First-principles data

Al4In4NAs7 (R3m), under 1 GPa
functional: MACE-MPA-0+D3(BJ) (machine-learned potential)
lowest q = 0 optical phonon frequency ν_opt (minus sign if imaginary): 23.36 cm^-1

In6As5Sb (P3m1)
functional: LAK
remark: doubtful: it includes the strain energy of another functional's geometry
formation energy from the elements: -0.4 eV/atom

Zr3Co2In3 (P-62m)
functional: LDA
remark: doubtful: it includes the strain energy of another functional's geometry
formation energy from the elements: -0.4 eV/atom

HgTe (F-43m), under uniaxial strain of -1% in the [111] direction
functional: r²SCAN
volume per atom: 35 A^3/atom
observed: unstrained HgTe (F-43m): volume = 34.01 Å³/atom (diffraction)

SeO2 (Fdd2)
functional: rSCAN
calculated lowest direct band-gap energy E_dir: 3.691 eV

ordered ZnSe0.4Te0.6 (I-4m2)
functional: r²SCAN
effective mass of electrons: 0.12 m_e

Pd2Ta3 (I4/mmm), (001) plane strained biaxially by +2%
functional: SevenNet-0 (machine-learned potential)
remark: without LO-TO splitting
maximum zone-center phonon frequency (no LO-TO splitting): 175 cm^-1

YLaMg (Cmcm)
functional: r²SCAN
electrical resistivity at 300 K: 98 micro-ohm cm